First-principles data

[HSE06] Mg2Ga2Se3S2 in No. 164: computed Eg^dir = 1.55 eV, bandgap calculated with spin–orbit coupling (SOC) = 1.41 eV
[HSE06] SrAg6O4 in Pnna: computed Eg^dir = 2.00 eV, bandgap calculated with spin–orbit coupling (SOC) = 1.96 eV
[HSEsol] BiAl(BO3)2 in No. 148: computed Eg^dir = 5.76 eV, bandgap calculated with spin–orbit coupling (SOC) = 4.48 eV, crystallographic density Dx = 5.89 g/cc, decomposition energy (negative if stable) = 30 meV atom⁻¹
[HSE06] Mn4Ta2O9 in P-3c1: computed Eg^dir = 4.05 eV [experimental value: band gap = 3.5 eV (powder, UV-vis diffuse reflectance)]